DFT results

Compound, Symmetry, System, Method, Remark, Volume [Å³/atom], measured
MgTe, "R3m, rhombohedral", biaxially strained by +0.5% in the (0001) plane, DFT (r2SCAN), -, 34.0, unstrained MgTe (P63mc): volume 33.00 Å³/atom (diffraction)
Cs₂PdH₄, "P4₂/mnm, tetragonal", -, DFT (r2SCAN), -, 24.5, -
ordered NbAs₀.₂₅P₀.₇₅, "C2, monoclinic", -, DFT-PBEsol, -, 15.9, -
Rh₄Ni, "I4/m, tetragonal", -, DFT (r2SCAN), -, 13.1, -
Ta₃ZrW₂, "P4/mmm, tetragonal", [001] axis strained uniaxially by +3%, PET-OMAD-S (machine-learned potential), -, 17.8, -
Mn₂GeS₄, "I4̄2m, tetragonal", -, PET-OMat-S (machine-learned potential), doubtful: it relaxed to a cell whose proportions differ from the given one's by over 8%, 23.6, Mn2GeS4 (Pnma): volume 20.55 Å³/atom (diffraction)
TiTa₃C₂P₂, "P3m1, trigonal", -, HSE03+SOC, -, 13.1, -
In₂B₃N₅, "I4̄m2, tetragonal", -, r2SCAN0, -, 8.9, -
ordered CdS₀.₅Te₀.₅, "Pmn2₁, orthorhombic", P = 1 GPa, DFT (r2SCAN), -, 29.3, -
Zr₅VAu₂, "P4̄m2, tetragonal", -, PET-OMat-S (machine-learned potential), not the ground state, 20.1, -
CsKH₂O₂, "P1, triclinic", -, SevenNet-0 (machine-learned potential), -, 17.4, -
YAu3P, I4mm, -, PET-OMAD-S (machine-learned potential), -, 18.9, -
Ca₆S₅Se, "C2/m, monoclinic", [100] axis strained uniaxially by -2%, vdW-DF3-opt2, -, 22.9, -
TiNi₄, "I4/m, tetragonal", -, optPBE-vdW, -, 11.8, -
Li₆S₂Se, "I4/mmm, tetragonal", biaxially strained by +0.75% in the (001) plane, optB88-vdW, -, 16.4, -
A15 Mo₃Sn, "Pm3̄n, cubic", biaxially strained by +0.8% in the (110) plane, PET-MAD-S 1.6 (machine-learned potential), -, 16.7, -